According to r²SCANh, the As_N defect (site 3 of 7) in orthorhombic Sc4In3N7 [Imm2] (1 of 14 replaced) has a theoretical max. energy gap near EF of 1.309 eV and a theoretical occupied-unoccupied gap of 1.309 eV.

According to HSE06, the Gd_Zr defect in monoclinic zirconium(IV) oxide [P2_1/c] (1 of 8 replaced) has a theoretical max. energy gap near EF of 4.529 eV, a theoretical occupied-unoccupied gap of 0.000 eV, a total spin magnetic moment of the cell of 6 Bohr magnetons and a maximum local spin moment of 6.896 Bohr magnetons. Experimentally, undoped ZrO2 (P21/c) has a band gap of 5.5 eV.

At the HSE06 level, monoclinic Li4Sr3Si2N6 [C2/m] shows a theoretical max. energy gap near EF of 3.211 eV and a theoretical occupied-unoccupied gap of 3.211 eV.

At the MS1 level, the Sb_Ca defect in orthorhombic Ca2Ga2O5 [Ima2] (1 of 8 replaced) shows a theoretical max. energy gap near EF of 2.406 eV and a theoretical occupied-unoccupied gap of 0.000 eV.

According to r²SCAN+D3(BJ)-ATM, P substituting for O (site 5 of 8) in BaHf2O5 [C2/m] (1 in 30) has a theoretical max. energy gap near EF of 1.234 eV and a theoretical occupied-unoccupied gap of 1.133 eV.

At the PBEsol level, the V_As⁰ defect (site 3 of 3) in monoclinic Ga6PAs5 [C2] (cell size N_atoms = 36) shows a theoretical max. energy gap near EF of 0.247 eV and a theoretical occupied-unoccupied gap of 0.000 eV.

According to DD-r²SCANH, monoclinic AlNbO4 [C2/m] has a theoretical max. energy gap near EF of 6.256 eV and a theoretical occupied-unoccupied gap of 6.256 eV.

According to HISS, the Ca_Ba defect (site 2 of 3) in tetragonal Ba5Hf4S13 [I4/mmm] (1 of 10 replaced) has a theoretical max. energy gap near EF of 1.768 eV and a theoretical occupied-unoccupied gap of 1.768 eV.

According to LDA, In2S3 [I41/amd] has a theoretical max. energy gap near EF of 0.683 eV and a theoretical occupied-unoccupied gap of 0.683 eV. When it is measured, the band gap is 2.1 eV.

At the HSE06 level, the Sn_i⁰ defect in triclinic Cd4Sn5GeO16 [P-1] (cell size N_atoms = 26) shows a theoretical max. energy gap near EF of 1.451 eV and a theoretical occupied-unoccupied gap of 1.451 eV.

According to r²SCAN+D3(BJ)-ATM, B6As5Sb [Pm] has a theoretical max. energy gap near EF of 1.067 eV and a theoretical occupied-unoccupied gap of 1.067 eV.

At the PBE0 level, P substituting for N in H4MnAs3NS6 [R3] (1 in 4) shows a theoretical max. energy gap near EF of 3.569 eV, a theoretical occupied-unoccupied gap of 3.569 eV, a total spin magnetic moment of the cell of 20 Bohr magnetons and a maximum local spin moment of 4.501 Bohr magnetons. Experiment gives undoped H4MnAs3NS6 (R3) a band gap of 2.08 eV (optical absorption edge).

At the HSE03 level, cubic AgBC4N4 (silver tetracyanoborate) [P-43m] shows a theoretical max. energy gap near EF of 5.838 eV and a theoretical occupied-unoccupied gap of 5.838 eV.

At the HSE06 level, trigonal Cd3Zn5S4Se4 [P3m1] shows a theoretical max. energy gap near EF of 1.764 eV and a theoretical occupied-unoccupied gap of 1.764 eV.

At the MVS level, tetragonal NaLiBa2H6 [P4/mmm] shows a theoretical max. energy gap near EF of 2.977 eV and a theoretical occupied-unoccupied gap of 2.977 eV.

According to HSE06, trigonal In2Al4P3As3 [P3m1] has a theoretical max. energy gap near EF of 1.668 eV and a theoretical occupied-unoccupied gap of 1.668 eV.

According to r²SCAN-L, the Sn_Ga defect (site 1 of 2) in monoclinic BaGa2O4 (barium gallate) [Cc] (1 of 8 replaced) has a theoretical max. energy gap near EF of 1.532 eV and a theoretical occupied-unoccupied gap of 0.449 eV.

According to HSE06, the Sb_Ge defect in tetragonal HfGeO4 (hafnium germanate) [P-42_1m] (1 of 4 replaced) has a theoretical max. energy gap near EF of 2.969 eV and a theoretical occupied-unoccupied gap of 0.000 eV.

According to DD-RSH-CAM, the Na_Ca defect (site 2 of 2) in rhombohedral CaBiO3 [R3] (12.5% Na substitution) has a theoretical max. energy gap near EF of 2.369 eV, a total spin magnetic moment of the cell of 1 Bohr magnetons and a maximum local spin moment of 0.088 Bohr magnetons.

At the HSE06 level, Cs6OTe2 [Fm-3m] shows a theoretical max. energy gap near EF of 2.340 eV and a theoretical occupied-unoccupied gap of 2.340 eV.

According to HSE06, the V_Sn⁰ defect in monoclinic PdSnSe3 [C2/m] (cell size N_atoms = 30) (remark: doubtful) has a theoretical max. energy gap near EF of 0.516 eV, a theoretical occupied-unoccupied gap of 0.516 eV and a total spin magnetic moment of the cell of 2 Bohr magnetons.

At the PBE0 level, La substituting for Lu in Lu2Ti2O7 [C2/m] (1 in 6) shows a theoretical max. energy gap near EF of 6.374 eV and a theoretical occupied-unoccupied gap of 6.374 eV.

At the HSE06 level, trigonal CdZn2S3 [P31m] shows a theoretical max. energy gap near EF of 2.873 eV and a theoretical occupied-unoccupied gap of 2.873 eV.

According to HSE06, the C_N defect (site 2 of 2) in orthorhombic CdSiN2 [Pna2_1] (1 of 16 replaced) (remark: doubtful) has a theoretical max. energy gap near EF of 1.194 eV.

At the r2SCAN level, the Ga_Hf defect in orthorhombic HfV2MoO10 [Pmn2_1] (1 of 4 replaced) (remark: doubtful) shows a theoretical max. energy gap near EF of 1.986 eV.

At the HSE06 level, the Rh_Te defect (3-fold site) in rhombohedral GeAs2Te4 [R-3m] (1 of 16 replaced) shows a theoretical max. energy gap near EF of 0.334 eV and a theoretical occupied-unoccupied gap of 0.000 eV.

At the HSE06 level, S substituting for Cl (1-fold site) in H4Pb2CuO4Cl2 [P4mm] (1 in 4) shows a theoretical max. energy gap near EF of 1.071 eV, a theoretical occupied-unoccupied gap of 1.071 eV, a total spin magnetic moment of the cell of 3 Bohr magnetons and a maximum local spin moment of 0.822 Bohr magnetons.

At the HSE06 level, the V_O⁰ defect (site 3 of 4) in monoclinic LiFeW2O8 [C2/c] (cell size N_atoms = 48) (remark: not the ground state) shows a theoretical max. energy gap near EF of 1.029 eV, a theoretical occupied-unoccupied gap of 0.549 eV, a total spin magnetic moment of the cell of 18 Bohr magnetons and a maximum local spin moment of 4.171 Bohr magnetons.

According to HSE06, trigonal Cd2Zn4S3Se3 [P3m1] has a theoretical max. energy gap near EF of 1.736 eV and a theoretical occupied-unoccupied gap of 1.736 eV.

At the PBEsol0 level, the N_O defect (site 2 of 2) in monoclinic ReO2F3 (rhenium dioxytrifluoride) [P2_1/c] (1 of 16 replaced) (remark: doubtful) shows a theoretical max. energy gap near EF of 3.664 eV.

At the HSE06 level, the Cl_Se defect in orthorhombic Cd3S2Se [Fdd2] (1 of 4 replaced) shows a theoretical max. energy gap near EF of 1.565 eV and a theoretical occupied-unoccupied gap of 0.000 eV.

At the HSE06 level, the Cr_Mn defect in triclinic MnBiVO5 [P1] (1 of 4 replaced) shows a theoretical max. energy gap near EF of 2.219 eV, a theoretical occupied-unoccupied gap of 2.219 eV, a total spin magnetic moment of the cell of 1 Bohr magnetons and a maximum local spin moment of 4.369 Bohr magnetons. In the lab, undoped MnBiVO5 (P-1) shows a band gap of 1.8 eV (powder, diffuse reflectance).